BiCdO6Sb in No. 149; r2SCAN+rVV10; formation enthalpy: -1.3 eV per atom
N12OP6Zn4 in No. 217; DFT-r2SCAN; atomic volume: 11 Å³ per atom
Ge6Mo5Si6Tc in No. 13; DFT-r2SCAN; bulk modulus B_0: 185 GPa
Cd2Se3Zn in No. 9, arsenic incorporated on the selenium sublattice; r2SCAN, against HSE06's band edges; energy of the defect's acceptor level (E_VBM = 0): 0.70 eV; depth of the defect's deepest level from the nearer band edge: 0.70 eV
O8V2W in No. 164; DFT-r2SCAN; ε_∞ (r2SCAN): 5.29
K2S2O7 in C2/c, (310) surface; DFT-r2SCAN (remark: perhaps lowered by a distortion); surface energy γ: 0.2 J m-2
Ti2B2C in R-3m; DFT-r2SCAN; bulk modulus B_0: 256 GPa
Mg7O48PtV16 in No. 2; DFT-r2SCAN; formation enthalpy: -2.6 eV per atom
FePd7 in No. 139; DFT-r2SCAN; atomic volume: 15 Å³ per atom
MnN in No. 8; DFT-r2SCAN; net magnetization: 0.1 μ_B/atom
Cr3O6V in No. 148; r2SCAN+U; largest atomic magnetic moment: 2.45 μB; spontaneous magnetization: 0.00 T; energy of the lowest non-ferromagnetic order relative to the ferromagnetic state: -34 meV per magnetic atom
As2Cs6Se7 in No. 2, (111) surface plane; DD-RSH-CAM, as a correction to r2SCAN+rVV10 (remark: about 0.8 eV more on a face of like energy); DD-RSH-CAM ionization potential: 4.11 eV; DD-RSH-CAM electron affinity: 1.49 eV
BaF30K6Th6 in No. 148; DFT-r2SCAN; theoretical VBM–CBM gap: 1.6 eV
Li4MgO3 in No. 15; HSEsol; net magnetization: 0.0 μ_B/atom
F2OSb2Sr2Ti2 in No. 139; DFT-r2SCAN; net magnetization: 0.0 μ_B/atom
HfMg3N6Ti2 in No. 12, (131) surface plane, slab: large; the study of adsorption in HSE06 (starting from r2SCAN's structures); ΔE_ads(CO) at the HSE06 level: -0.99 eV
LiO4SiTi in No. 62; DFT-HSE06; formation enthalpy: -2.9 eV per atom
InGaS2 in C2/c; DFT-r2SCAN; atomic volume: 26 Å³ per atom
Rb2Mg7Mo12O32 in R-3m; DFT-r2SCAN; shear modulus: 60 GPa; Young's modulus: 157 GPa
Cu2GaO4Sc in No. 10; DFT-HSE06; atomic volume: 12 Å³ per atom
HfO4Rb2 in No. 63; DFT-r2SCAN; formation enthalpy: -2.3 eV per atom
Ba5Mn4O21Y8 in No. 87; r2SCAN+U; shear modulus: 61 GPa; Young's modulus: 156 GPa
ordered Zn7In0.5Ga1.5O10 in No. 11; DFT-HSE06; theoretical VBM–CBM gap: 1.6 eV
Au3NbTe4 in No. 215, hydrogen at an interstitial site; the study of a defect (r2SCAN+rVV10, against HSE06's band edges); defect formation energy E_f (E_F at midgap, most favorable chemical potentials): 1.39 eV
CoGeLa in No. 129; DFT-r2SCAN; atomic volume: 21 Å³ per atom [experiment: volume = 20.60 Å³/atom (diffraction)]
LuHf2Os6 in R-3m, (11-20) surface; DFT-r2SCAN; surface energy γ: 2.7 J m-2
Sc4TaC4 in R-3m; DFT-r2SCAN; atomic volume: 14 Å³ per atom
As6HfMg4Ru6 in No. 229; DFT-r2SCAN; atomic volume: 16 Å³ per atom
Ba7O15Ti4 in No. 139; r2SCAN+rVV10; net magnetization: 0.0 μ_B/atom
Y2Al2C3 in R-3m; DFT-r2SCAN; shear modulus: 115 GPa; Young's modulus: 273 GPa
ZnTiO3 in Imma, (010) surface; r2SCAN+U; E_ads(H2O) on a metal or metalloid ion: -1.07 eV; E_ads(NH3) on a metal or metalloid ion: -1.39 eV; adsorption energy difference (H2O minus NH3) at a metal or metalloid cation site: 0.32 eV
Hf9Al4C6 in C2/m; DFT-r2SCAN; atomic volume: 15 Å³ per atom